{"formula": "InVO₄", "sg": "I4₁/a, tetragonal", "case": "in the unit cell of LuVO₄", "xc": "MS2", "calculated smallest direct gap [eV]": 2.039}
{"formula": "CaCu5-type LaCu5", "sg": "P6/mmm", "xc": "DFT-PBEsol", "volume [Å³/atom]": 15}
{"formula": "NiMo₂", "sg": "P-3m1, trigonal", "xc": "SevenNet-0 (machine-learned potential)", "volume [Å³/atom]": 14}
{"formula": "In₆SSe₂Te₆", "case": "2D sheet", "xc": "DFT-r2SCAN", "density of states within about 0.2 eV of the Fermi level [states/eV per atom]": 0.299}
{"formula": "YLuAl₂O₆", "sg": "R3, rhombohedral", "xc": "MACE-MPA-0 (machine-learned potential)", "bulk modulus [GPa]": 143}
{"formula": "Ti₃Si₃N₈", "sg": "Pm, monoclinic", "xc": "DFT-PBE", "hole mass (harmonic mean over directions) [m_e]": 1.274}
{"formula": "trigonal Te", "case": "-0.75% [11-20] uniaxial strain", "experiment": "unstrained Te (P3121): volume 33.99 Å³/atom (diffraction)", "xc": "DFT-PBEsol", "volume [Å³/atom]": 32}
{"formula": "ordered CaSe₀.₅Te₀.₅", "sg": "R-3m, rhombohedral", "case": "-3% (10-10) biaxial strain, out-of-plane dimension fixed", "xc": "HSE06@PBE", "calculated smallest direct gap [eV]": 3.235}
{"formula": "Pb₃S₂Se", "sg": "I4/mmm, tetragonal", "xc": "DFT-PBEsol", "energy of formation [eV/atom]": -0.5}
{"formula": "HfZr₂S₆", "case": "2D sheet, +3% in-plane uniaxial strain perpendicular to the shortest lattice vector, other dimensions fixed", "xc": "HSE06@PBE", "electron affinity [eV]": 4.7}
{"formula": "Ta₃V", "sg": "P2/m, monoclinic", "case": "biaxial ε∥ = -1.6%, (001) plane", "xc": "DFT (LDA)", "calculated band gap [eV]": 0.0}
{"formula": "Ti₃SiO₈", "sg": "C2/m, monoclinic", "xc": "DFT-PBE", "calculated smallest direct gap [eV]": 1.465}
{"formula": "In₂GaAlAs₄", "sg": "Pmm2, orthorhombic", "xc": "DFT-PBEsol", "volume [Å³/atom]": 25}
{"formula": "ZrPdSi₂", "sg": "Pmn2₁, orthorhombic", "case": "+2% [001] uniaxial strain", "xc": "DFT-PBE", "density of states within about 0.2 eV of the Fermi level [states/eV per atom]": 0.286}
{"formula": "Ba₂LaNbO₆", "sg": "C2/m, monoclinic", "xc": "HSE06@PBE", "calculated band gap [eV]": 5.0}
{"formula": "TbCr₂Fe₁₀", "sg": "Immm, orthorhombic", "xc": "DFT-PBE", "volume [Å³/atom]": 13}